Computed values

According to WC, InAl2N3 [P3m1] (-3% biaxial strain in the (0001) plane) has a calculated direct gap E_g,dir of 0.971 eV.

Measurements on ScN (Fm-3m) find a static permittivity of 29.5 (film, spectroscopic ellipsometry). At the PBEsol level, h-scandium mononitride (remark: doubtful) shows a static dielectric constant of 34.6.

At the EAM (force field) level, C15 ZrMo2 (+1.6% biaxial strain in the (001) plane) shows a lowest ω_opt(Γ) (< 0 if imaginary) of 118.6 1/cm.

At the rev-vdW-DF2 level, Pb2ZrTiO6 [P4mm] (remark: doubtful) shows an electron band mass of 0.89 m₀.

According to PBE, ordered Mg0.5Zn0.5O [Pmn21] (-0.8% biaxial strain in the (001) plane) has a static dielectric constant of 7.7.

At the PBEsol level, CoPtFe [P3m1] shows a mean density of states in a window of roughly ±0.2 eV centred on E_F of 1.189 states/eV per atom, a mean carrier speed at the Fermi energy of 2.725 10⁵ m/s, a spin polarization around the Fermi energy of -65.21 % and a maximum spin magnetic moment on a single atom of 2.691 μ_B.

According to PBE0@PBE, Pb3TeO6 [Cmcm] has a calculated direct gap E_g,dir of 2.627 eV.

According to revPBE, Mg2SO4 [P2/c] has an electron band mass of 0.47 m₀.

According to PBE+U, Ni5AgF12 [Cmmm] has an E_form of -2.17 eV per atom.

According to PBE+U, K2TaVO6 [Fm-3m] (remark: doubtful) has an electron band mass of 0.45 m₀.

At the r2SCAN+rVV10 level, PbSnSSe [Amm2] (-2% uniaxial strain along [100]) shows an average volume per atom of 26.1 Å^3/atom.

According to PBE, lithium zinc antimonide (LiZnSb) [P4/nmm] (+0.5% biaxial strain in the (100) plane) (remark: doubtful) has a mean density of states in a window of roughly ±0.2 eV centred on E_F of 0.076 states/eV per atom and a direction-averaged in-plane stress σ_ip (positive for tension) of 0.418 GPa.

At the LDA level, anti-Ruddlesden-Popper Ca4Sb2O (remark: without LO-TO splitting) shows a highest-frequency Γ mode without LO–TO splitting of 379 1/cm.

In the lab, KNbO3 (P4mm) shows a volume of 12.98 Å³/atom (diffraction). According to PET-OMat-S (machine-learned potential), tetragonal perovskite potassium niobium oxide has an average volume per atom of 13.7 Å^3/atom.

According to SevenNet-0 (machine-learned potential), SiCO4 [P2] (+3% biaxial strain in the (001) plane) (remark: without LO-TO splitting) has a highest-frequency Γ mode without LO–TO splitting of 1215 1/cm.

At the PBE level, In2AlP2Sb [I-4m2] shows an elastic stiffness c33 of 77.72 GPa, an elastic stiffness c44 of 34.29 GPa, a Poisson's ratio (Voigt–Reuss–Hill average) of 0.283, a Vickers hardness H_V from an empirical formula of 4.302 GPa, a longitudinal wave speed c_L in a polycrystal of 4.582 km s⁻¹ and a shear sound speed (polycrystalline) of 2.522 km s⁻¹.

According to LDA, PbCd6HgSe8 [Pm] (+1.5% biaxial strain in the (001) plane, other dimensions held) has an energy difference ΔE with respect to the unstrained lattice of 4.547 meV/atom and a direction-averaged in-plane stress σ_ip (positive for tension) of 1.636 GPa.

According to r2SCAN+rVV10, TaSbO5 [Cmmm] has an electron band mass of 0.39 m₀.

At the rev-vdW-DF2 level, Nb4AlC3 [P63/mmc] shows a mean density of states in a window of roughly ±0.4 eV centred on E_F of 0.292 states/eV per atom.

According to WC, ordered GaSb0.75P0.25 [P-43m] has a compression modulus of 55 GPa.

According to PET-MAD-S 1.6 (machine-learned potential), Ga3Al3N4P2 [Cm] has an E_form of -0.79 eV per atom.

According to PBE+U, Eu3Co6Al2 [Im-3m] has an E_form of 0.02 eV per atom.

According to CHGNet 0.3.0 (machine-learned potential), In2MoO6 [P42/mnm] (remark: without LO-TO splitting) has a highest-frequency Γ mode without LO–TO splitting of 757 1/cm.

According to PET-MAD-S 1.6 (machine-learned potential), VNbC2 [P4/mmm] has an elastic stiffness c44 of 111.1 GPa, a Poisson's ratio (Voigt–Reuss–Hill average) of 0.248, a longitudinal wave speed c_L in a polycrystal of 8.219 km s⁻¹, a shear sound speed (polycrystalline) of 4.756 km s⁻¹ and a Debye temperature (elastic) of 722.2 K.

As measured, unstrained GaAs (F-43m) has a volume of 22.59 Å³/atom (diffraction). According to PBE+D3, zinc-blende gallium(III) arsenide (-2% biaxial strain in the (110) plane) has an average volume per atom of 23.1 Å^3/atom.

At the PBE level, Zr3Mn8Al [Cm] shows an E_form of -0.20 eV per atom.

At the EAM (force field) level, Co2Ni2Cu [R-3m] shows an average volume per atom of 11.2 Å^3/atom.

At the BLYP level, Fe2Ga [Cmmm] shows a magnetic moment of 0.00 μB/atom.

At the PBE level, a sheet of Bi4SeTe5 (+3.6% uniaxial strain in its plane, at right angles to a shortest lattice vector, other dimensions held) shows an electron affinity of 4.77 eV.

At the PBEsol level, Ru2PtNi [P2/m] (on the lattice of Fe2PtNi) shows a calculated energy gap of 0.00 eV.

According to PBEsol, HfZrTiN3 [Imm2] (-0.75% biaxial strain in the (001) plane) has a distance from Zr to its farthest first-shell neighbor of 2.284 Å and a strain along the (001) plane normal of 0.553 %.

At the PET-OMat-S (machine-learned potential) level, FePd2Pt [Pmmm] shows an average volume per atom of 14.2 Å^3/atom.